Calculated properties

Formula & Symmetry & Case & Functional & Remark & Result & lab value \\
\hline
TiNbRu₄Al₂ & P4/mmm & - & PBEsol & - & bulk modulus 239 GPa & - \\
Bi2RuFeO6 & C2/m & at 4.5 GPa & r2SCAN & - & longest distance from Bi to its first shell of neighbours 2.190 Å; change in volume -3.116 % & - \\
Ba₂SrTi₃O₉ & P4mm & -2.4% biaxial strain in the (001) plane & r2SCAN & - & hole mass (harmonic mean over directions) 1.527 m_e & - \\
BN & - & freestanding sheet & r2SCAN & without LO-TO splitting & highest zone-center phonon frequency 1362 cm-1 & - \\
MgPbO₂ & P4mm & - & SevenNet-0+D3(BJ) (machine-learned potential) & - & formation energy -1.7 eV/atom & - \\
WC-type TaN & - & - & SevenNet-l3i5 (machine-learned potential) & without LO-TO splitting & highest zone-center phonon frequency 503 cm-1 & - \\
zinc-blende CdTe & F-43m & - & PBE & without LO-TO splitting & highest zone-center phonon frequency 131 cm-1 & highest zone-centre phonon 141 cm⁻¹ (Raman scattering) \\
Mo₃Ti & Pm3̄n & - & PBE & - & lowest optical phonon at the zone centre (negative if imaginary) 118.7 cm⁻¹ & - \\